{"formula": "ZnSiN2 (zinc silicon nitride)", "sg": "P3m1", "case": "neutral N vacancy defect (next to 1 Si), 36-atom host supercell", "xc": "GGA-PBEsol", "net spin moment of the cell [μB]": 1, "largest spin moment on one atom [μB]": 0.141}
{"formula": "ordered In0.6Al0.4As", "sg": "Imm2", "case": "(100) facet, 4.2 Å thick film", "xc": "GGA-PBEsol", "electron affinity [eV]": 3.75}
{"formula": "ordered Mg0.5Zn0.5O", "sg": "Pmmn", "case": "(100) facet, 6.1 Å thick film", "xc": "rigid-ion Morse (force field)", "remark": "doubtful: the cells may differ in a second way, such as a distortion that only some of them made, so their differences needn't come from the stated change", "surface energy [J/m2]": 1.51}
{"formula": "ordered Mg0.5Zn0.5F2", "sg": "Cmmm", "case": "neutral Mg-on-Zn antisite defect, 24-atom host supercell, chemical potentials taken from the elemental phases", "xc": "DFT-LDA", "formation energy [eV]": -3.96}
{"formula": "WMoGeSi3", "sg": "Amm2", "case": "(010) surface, 6.8 Å film", "xc": "AM05", "work function [eV]": 4.17}
{"formula": "B2 PdAl", "case": "(110) facet, 6.5 Å thick film", "xc": "GGA-PBE", "surface energy [J/m2]": 1.20}
{"formula": "ZrTiO4", "sg": "I41/a", "xc": "GGA-PBE", "computed smallest direct gap [eV]": 3.285, "experiment": "ZrTiO4 (alloy, Pbcn): band gap 3.65 eV (diffuse reflectance at room temperature)"}
{"formula": "Ag4 Cs1 K3 Te8 Ti2", "sg": "Amm2", "xc": "GGA-PBEsol", "volume [Å³/atom]": 32.3}
{"formula": "Mn3 Pt1", "sg": "P63/mmc", "xc": "r2SCAN meta-GGA", "formation energy [eV/atom]": 0.15}
{"formula": "Sb1 Sc1 Se2 Te1", "sg": "R3m", "case": "atomically thin sheet, 2L", "xc": "r2SCAN+rVV10", "computed smallest direct gap [eV]": 0.464}
{"formula": "BaHCl (barium hydride chloride)", "sg": "P4/nmm", "xc": "GGA-PBE", "volume [Å³/atom]": 23.7, "experiment": "volume 23.32 Å³/atom (diffraction)"}
{"formula": "Ni1 Pt1 Si1", "sg": "F-43m", "case": "(110) facet, 5.8 Å thick film", "xc": "DFT-LDA", "remark": "doubtful: it includes the strain energy of another functional's geometry", "surface energy [J/m2]": 1.99}
{"formula": "wurtzite boron phosphide", "sg": "P63mc", "case": "(10-10) facet, 13.8 Å thick film", "xc": "GGA-PBE", "ionization potential [eV]": 4.96}
{"formula": "orthorhombic nickel germanide", "case": "(100) facet, 13.5 Å thick film", "xc": "GGA-PBE", "surface energy [J/m2]": 1.71}
{"formula": "SnSiGe2", "sg": "R3m", "case": "(11-20) surface, 6.2 Å film, hydrogen-capped", "xc": "GGA-PBE", "computed band gap [eV]": 1.43}
{"formula": "rutile-type zirconia", "case": "neutral Zr vacancy defect, O-rich limit, 24-atom supercell", "xc": "r2SCAN+rVV10", "remark": "doubtful: it includes the strain energy of another functional's geometry", "formation energy [eV]": 6.60}
{"formula": "B1 Nb1 O4", "sg": "I41/amd", "xc": "PBE0@PBE", "computed smallest direct gap [eV]": 5.435}
{"formula": "Br1 Ga1 S1", "sg": "Pmmn", "case": "Te on the Br site, 1 in every 8 substituted", "xc": "HSE06@PBE", "remark": "doubtful", "computed widest gap near the Fermi level [eV]": 1.083}
{"formula": "tetragonal silicon disulfide", "sg": "I-42d", "xc": "GGA-PBE", "volume [Å³/atom]": 23.2, "experiment": "volume 21.34 Å³/atom (diffraction)"}
{"formula": "2H-MoSe2", "sg": "P63/mmc", "case": "Sb substituting for Mo, 1 in 8", "xc": "GGA-PBE", "net spin moment of the cell [μB]": 0.976, "largest spin moment on one atom [μB]": 0.232}
{"formula": "GaSb (gallium antimonide)", "xc": "LAK", "remark": "doubtful: it includes the strain energy of another functional's geometry", "formation energy [eV/atom]": -0.27, "experiment": "formation enthalpy -41.9 kJ/mol"}
{"formula": "Au1 Cr1 S2", "sg": "R-3m", "case": "(11-20) facet, 3.6 Å thick film", "xc": "PET-OMat-S (machine-learned potential)", "surface energy [J/m2]": 0.43}
{"formula": "wurtzite magnesium oxide", "sg": "P63mc", "case": "(10-10) facet, 11.5 Å thick film", "xc": "DFT-LDA", "computed smallest direct gap [eV]": 2.893, "experiment": "bulk MgO (rock salt, Fm-3m): band gap 7.83 eV"}
{"formula": "SnPbSTe", "sg": "R3m", "case": "(11-20) surface, 8.8 Å film", "xc": "DFT-LDA", "ionization potential [eV]": 4.73}
{"formula": "ThCr2Si2-type BaRu2As2", "xc": "DFT-LDA", "density of states within about 0.2 eV of the Fermi level [states/eV per atom]": 0.348}
{"formula": "In2AlP2As", "sg": "P3m1", "case": "(11-20) surface, 4.2 Å film", "xc": "DFT-LDA", "computed smallest direct gap [eV]": 1.942}
{"formula": "wurtzite InN", "sg": "P63mc", "case": "neutral In vacancy, 36-atom cell", "xc": "DFT-LDA", "net spin moment of the cell [μB]": 2.997, "largest spin moment on one atom [μB]": 0.650}
{"formula": "Pd1 S1 Se1", "sg": "P21/c", "case": "neutral Pd vacancy defect (site 1 of 2), 24-atom host supercell, chemical potentials taken from the elemental phases", "xc": "GGA-PBE", "remark": "doubtful: it includes the strain energy of another functional's geometry", "formation energy [eV]": 1.28}
{"formula": "ordered InAs0.75P0.25", "sg": "P-43m", "case": "neutral As-on-In antisite defect, 32-atom host supercell", "xc": "HSE06 hybrid DFT", "computed widest gap near the Fermi level [eV]": 0.882, "computed gap between filled and empty levels [eV]": 0.882}
{"formula": "Ca2 N2 Zn1", "sg": "I4/mmm", "case": "(100) facet, 8.9 Å thick film", "xc": "GGA-PBEsol", "surface energy [J/m2]": 1.44}
{"formula": "Ga2SeS", "sg": "P3m1", "xc": "DFT-LDA", "computed widest gap near the Fermi level [eV]": 0.907, "computed gap between filled and empty levels [eV]": 0.907}
{"formula": "Ge9 Si5", "sg": "Cm", "case": "neutral Si-on-Ge antisite defect (site 7 of 9), 42-atom host supercell", "xc": "GGA-PBEsol", "computed widest gap near the Fermi level [eV]": 0.361, "computed gap between filled and empty levels [eV]": 0.361}